- Ba$_{2}$ZrPbO$_{6}$ (Fm$\bar{3}$m): optB88-vdW (remark: doubtful: it includes the strain energy of another functional's geometry) formation energy -2.93 eV per atom
- ZrTiGe$_{2}$ (Amm2): PET-MAD-S 1.6 (machine-learned potential) shear modulus (Hill average) 38.63 GPa, Young's modulus (Hill average) 103.6 GPa, Poisson's ratio (Hill average) 0.341, longitudinal speed of sound in a polycrystal 4.874 km/s, transverse speed of sound in a polycrystal 2.395 km/s, elastic Debye temperature 308.2 K
- TiSiC$_{2}$ (P3m1), -1.2% biaxial strain in the (0001) plane: PBE (remark: doubtful) mean electron effective mass 0.33 electron masses
- K2PdAs2 (Cmcm): PET-OMat-S (machine-learned potential) volume 29.3 Å³ per atom
- Mn2Fe2CoNi3 (P4mm), at 20 GPa: PBE (remark: doubtful) net magnetic moment 0.05 μB per atom
- RuFeGa$_{2}$ (P4/mmm), at 6 GPa: LDA volume 11.9 Å³ per atom
- CaZnO$_{2}$ (P$\bar{4}$m2), +1.5% biaxial strain in the (001) plane, other dimensions held: GLLB-SC theoretical smallest direct gap 3.483 eV
- Zr$_{2}$TaNbS$_{4}$Se$_{4}$, nanosheet, -0.75% biaxial strain in its plane: rev-vdW-DF2 (remark: doubtful) density of states within about 0.2 eV of the Fermi level 0.467 states/eV per atom
- In2STe2, sheet: PBE (remark: without LO-TO splitting) highest zone-center phonon frequency 236 cm⁻¹
- Tl$_{3}$SbS$_{3}$ (R3m), +2.25% uniaxial strain along [11-20], other dimensions held: PBE theoretical band gap 1.22 eV [observed: unstrained Tl3SbS3 (R3m): band gap 1.48 eV (direct)]
- 2H-tungsten disulfide: TASK theoretical band gap 1.33 eV [observed: band gap 1.35 eV (indirect)]
- WNiGe (P4/nmm): MACE-MPA-0 (machine-learned potential) lowest optical phonon at the zone centre (negative if imaginary) 46.56 cm⁻¹
- In$_{3}$PAs$_{2}$ (Imm2): PBEsol volume 27.2 Å³ per atom
- FeCo$_{2}$Pt (P$\bar{6}$m2), on the lattice of FeCo2Ni: PBEsol mean Fermi velocity 2.532 10⁵ m/s, spin polarisation near the Fermi level 25.40 %, largest spin moment on one atom 1.164 μB, Drude plasma energy (mean over directions) 5.947 eV, Drude plasma energy (in the basal plane) 6.427 eV, Drude plasma energy (along c) 4.847 eV
- SrRu$_{2}$GeO$_{6}$ (P4/mmm), at 2 GPa: revPBE spin polarisation near the Fermi level -2.65 %
- carbon (R$\bar{3}$m), -0.5% uniaxial strain along [1-100]: GFN1-xTB (tight binding) volume 8.7 Å³ per atom [observed: unstrained C (Fd-3m): volume 5.67 Å³/atom (293 K, diffraction)]
- gallium trichloride, nanosheet: PBEsol formation energy -1.14 eV per atom
- InGa$_{3}$Se$_{3}$S (P3m1), +2% biaxial strain in the (0001) plane, other dimensions held: HSE06@PBE theoretical smallest direct gap 1.012 eV
- ZrMoN2 (P-3m1), +0.5% biaxial strain in the (0001) plane: PBEsol volume 10.9 Å³ per atom
- o-hafnia (Pca2$_{1}$), +2.4% biaxial strain in the (010) plane, other dimensions held: PBEsol mean electron effective mass 1.72 electron masses
- L12 PtNi$_{3}$, at 4 GPa: PBE net magnetic moment 0.59 μB per atom [observed: PtNi3 (Cu3Au type, Pm-3m) at ambient pressure: saturation moment per atom 0.415 μB (0 K, ordered state)]
- cubic lithium iodide: PBEsol volume 25.7 Å³ per atom [observed: volume 27.00 Å³/atom (diffraction)]
- CdAlTlTe$_{4}$ (I$\bar{4}$): LAK hole mass (harmonic mean over directions) 0.252 m_e
- Li$_{2}$RhPtGa$_{4}$ (R$\bar{3}$m): r2SCAN density of states within about 0.2 eV of the Fermi level 0.318 states/eV per atom
- AgCu$_{2}$Ga (P4/mmm), +2% biaxial strain in the (001) plane: r2SCAN+D4 theoretical band gap 0.00 eV
- Li$_{4}$AsH (I4$_{1}$/a), -1.5% uniaxial strain along [001]: r2SCAN+D3(BJ)-ATM (remark: without LO-TO splitting) highest zone-center phonon frequency 964 cm⁻¹
- CdZn$_{3}$O$_{4}$ (P3m1), -1.5% biaxial strain in the (0001) plane: HSE06@PBE theoretical smallest direct gap 1.695 eV [observed: CdZn3O4 (alloy, P63mc): band gap 2.46 eV (film, near-band-edge luminescence)]
- wurtzite GaSb (P63mc): LDA bulk modulus 53 GPa [observed: GaSb (4-coordinated, F-43m): bulk modulus 56.1 GPa]
- Mg2SiGeO6 (R3): B3LYP+D3(BJ) theoretical band gap 6.57 eV
- cubic gallium nitride: PBE theoretical band gap 1.57 eV [observed: band gap 3.27 eV (sphalerite)]
- GaAlSeO6 (P-421m): PBE elastic constant C13 126.6 GPa, elastic constant C33 447.4 GPa, elastic constant C44 117.3 GPa
- Ba2SrHf3O9 (P4mm), on the lattice of Ba2SrTi3O9: SevenNet-0 (machine-learned potential) lowest optical phonon at the zone centre (negative if imaginary) 70.69 cm⁻¹